Computed values

Compound, Symmetry, System, Method, Remark, Result, experimental value
rhombohedral Ga2 S1 Se1, "R3m, no. 160", "atomically thin sheet, number of layers: 2", PBE0@PBE, doubtful, ionization potential 6.3 eV, -
zinc-blende ZnSe, "F-43m, no. 216", "tellurium replacing selenium (Te(Se)), on 1 of 16 sublattice sites", r²SCAN, -, substitution energy 0.7 eV, -
tetragonal Ru2 Y3 Zn1, "P4/mmm, no. 123", "(110) surface plane, 4.8 Å thick layer", BEEF-vdW, doubtful, electronic DOS in a window of about ±0.2 eV centered on the Fermi energy 1.049 states/eV per atom, -
ZrSn3Se8, P2/m, "Al substituting for Sn (site 1 of 2), 1 in 9", r²SCAN+D3(BJ), -, unit-cell parameter a 8.878 Å; b 3.795 Å; c-axis lattice parameter 9.166 Å; average distance from the dopant site to its 6 nearest neighbors 2.598 Å; lattice volume change on a per-atom basis -2.364 %, -
CdZnO2, Pna21, "(100) surface, 14.7 Å film", r²SCAN, -, CBM depth below vacuum 5.0 eV, -
Cu2SbTe3, Cc, "(010) surface, 7.3 Å film", r²SCAN, -, WF 5.1 eV, -
S2 Zr1, -, "phosphorus replacing sulfur (P(S)) in a sheet, on 1 of 24 sublattice sites", r²SCAN, -, unit-cell parameter a 3.684 Å; thickness t measured between outermost atomic centres 2.961 Å; average distance from the dopant site to its 3 nearest neighbors 2.572 Å; areal strain based on area per atom -0.447 %, -
trigonal Cd1 Hg1 Se3 Zn1, "P3m1, no. 156", "neutral selenium on the mercury site (Se(Hg)) (site 1 of 2), periodic cell with 36 atoms", r²SCAN, -, computed max. energy gap near E_F 0.783 eV; computed energy gap between occupied and unoccupied states 0.783 eV, -
DySI, Pmmn, "sheet, 1 layer", LDA+U, not the ground state, magnetization M 1.7 μB/atom, -
monoclinic B4 Ta3 W3, "Cm, no. 8", "chlorine replacing boron (Cl(B)) (site 1 of 3), on 1 of 12 sublattice sites", HSE, -, electronic DOS in a window of about ±0.4 eV centered on the Fermi energy 0.306 states/eV per atom, -
tetragonal La5 Tl3, "I4/mcm, no. 140", -, GGA-PBEsol, -, electronic DOS in a window of about ±0.4 eV centered on the Fermi energy 1.181 states/eV per atom, -
rhombohedral Co4 Ni1 Pd2, "R3m, no. 160", "iridium replacing cobalt (Ir(Co)) (next to 9 Co and 3 Ni), 6.25% Ir doping", r²SCAN, -, electronic DOS in a window of about ±0.4 eV centered on the Fermi energy 0.941 states/eV per atom; degree of spin polarisation around E_F -66.99 %; total magnetization of the cell 34.52 Bohr magnetons; largest local spin magnetic moment μ_spin 2.041 Bohr magnetons, -
tetragonal Au2 Sn1 Sr3, "P4/mmm, no. 123", -, r²SCAN, -, volume per atom 29 Å^3/atom, -
beta-BiTaO4, -, "selenium replacing oxygen (Se(O)) (site 3 of 8), on 1 of 16 sublattice sites", HSE, -, unit-cell parameter a 5.745 Å; b 7.955 Å; c-axis lattice parameter 7.758 Å; average distance from the dopant site to its 2 nearest neighbors 2.569 Å; lattice volume change on a per-atom basis 5.881 %, -
monoclinic Be1 Hg4 Te5, "Cm, no. 8", -, r²SCAN+D4, doubtful: it includes the strain energy of another functional's geometry, formation enthalpy -0.2 eV/atom, -
TiNb4C4, I4/m, "Si substituting for C, 1 in 16", GGA-PBEsol, -, electronic DOS in a window of about ±0.4 eV centered on the Fermi energy 0.443 states/eV per atom, -
CaRhGa3, I4mm, "(100) surface, 10.5 Å film", r²SCAN, -, surface formation energy 1.0 J/m², -
orthorhombic Cd1 Pb2 S3, "Immm, no. 71", "(100) surface plane, 4.0 Å thick layer", GGA-PBEsol, -, CBM depth below vacuum 3.0 eV, -
tetragonal Mg2 Pb10 S3 Se6 Te3, "I4/mmm, no. 139", -, PET-OMat-S (machine-learned potential), -, volume per atom 30 Å^3/atom, -
cubic Ca4 Ir1, "Pm-3m, no. 221", "iron replacing iridium (Fe(Ir)), on 1 of 8 sublattice sites", r²SCAN+rVV10, doubtful, total magnetization of the cell 4.391 Bohr magnetons, -
tetragonal Fe3 Ir1, "P4/mmm, no. 123", -, mBEEF, -, electronic DOS in a window of about ±0.4 eV centered on the Fermi energy 0.547 states/eV per atom; degree of spin polarisation around E_F -30.10 %; largest local spin magnetic moment μ_spin 2.983 Bohr magnetons, -
Al3GaC3, Pm, -, r²SCAN, doubtful, m_e* 0.28 m0, -
tetragonal Ag2 Al1 Zn5, "I4/mmm, no. 139", "indium replacing zinc (In(Zn)) (next to 4 Ag, 2 Al and 6 Zn), on 1 of 20 sublattice sites", OFR2, doubtful: it includes the strain energy of another functional's geometry, substitution energy 0.5 eV, -
tetragonal Ag4 Pd5, "I4/mmm, no. 139", -, r²SCAN+rVV10, -, electronic DOS in a window of about ±0.4 eV centered on the Fermi energy 0.598 states/eV per atom, -
monoclinic As1 Ga3 In3 Sb5, "Cm, no. 8", "neutral gallium interstitial (Ga(i)), periodic cell with 36 atoms", r²SCAN, -, maximum atomic displacement in the host lattice 0.108 Å, -
Mg4RhAu2Ag, R-3m, "Ca substituting for Mg (next to 3 Ag, 4 Au, 6 Mg and 1 Rh), 1 in 16", MS0, doubtful: it includes the strain energy of another functional's geometry, substitution energy 0.8 eV, -
monoclinic C2 Hf4 N3 Zr1, "C2/m, no. 12", "(100) surface plane, 4.7 Å thick layer", GGA-PBEsol, -, WF 4.0 eV, -
monoclinic Au3 Lu1 Pd1, "Cm, no. 8", -, GGA-PBEsol, -, electronic DOS in a window of about ±0.4 eV centered on the Fermi energy 0.374 states/eV per atom; ω_max(Γ) of the simulation cell 141.4 cm⁻¹; enthalpy of mixing ΔH_mix from the I4/m end members LuPd4 and LuAu4 -25.37 meV atom⁻¹, -
monoclinic Ag1 Ba1 Cr1 Te3, "P21/m, no. 11", "(001) surface plane, 9.5 Å thick layer", vdW-DF2, -, magnetization M 0.5 μB/atom, -
monoclinic O12 Ru2 Y5, "C2/m, no. 12", "iron replacing ruthenium (Fe(Ru)), on 1 of 4 sublattice sites", r²SCAN, doubtful: two programs disagree under PBEsol, substitution energy -0.7 eV, -
orthorhombic Cu2 S3 Sn1, "Cmc21, no. 36", "(100) surface plane, 11.4 Å thick layer", GGA-PBEsol, -, ionization potential 4.9 eV, "Cu2 S3 Sn1 (Cc): ionisation energy = 5.18 eV (powder, photoemission yield spectroscopy)"
orthorhombic Ca1 Pd3 Si2, "Imm2, no. 44", "aluminum replacing silicon (Al(Si)) (site 2 of 2), on 1 of 12 sublattice sites", GGA-PBEsol, -, electronic DOS in a window of about ±0.4 eV centered on the Fermi energy 0.366 states/eV per atom, -